Simulation summary

GGA-PBEsol run on ordered InP0.5Sb0.5 (space group R3m), (11-20) face, 8.8 Å film finished: surface energy γ = 0.4 J/m²
GGA-PBE run on ordered Sn0.2Ge0.7Si0.1 (space group Cm), neutral interstitial lithium atom (Li_{i}), 30-atom cell finished: maximum change in position of a host atom = 0.109 Å
GGA-PBEsol run on In2GaN2As (space group Imm2), (010) surface, 3.7 Å film finished: mean distance to the closest neighbouring atom = 2.069 Å, distance between the top and bottom atomic planes of the slab = 6.439 Å, smallest interatomic separation = 1.933 Å
MACE-MPA-0 (machine-learned potential) run on η-TiNi3 (space group P63/mmc), (0001) face, 6.2 Å film finished: surface energy γ = 1.9 J/m²
PET-OMat-S (machine-learned potential) run on Ta3Hf5Si8 (space group Pmm2) finished: E_form = -0.4 eV/atom
GGA-PBEsol run on rock-salt YN (space group Fm-3m) finished: V/N = 14 Å3/atom; vs lab value: volume = 14.65 Å³/atom (diffraction)
DFT-LDA run on PbZnSeTe (space group R3m), neutral tellurium antisite on the lead site (TePb), 28-atom cell finished: theoretical largest gap near EF = 0.307 eV, theoretical energy gap between occupied and unoccupied states = 0.307 eV
GGA-PBEsol run on YB2C2 (space group P4/mbm), chlorine at the boron position (ClB), 1 in 16 finished: lattice parameter along the a axis = 5.375 Å, c-axis lattice parameter = 3.578 Å, volumetric strain based on volume per atom = 4.234 %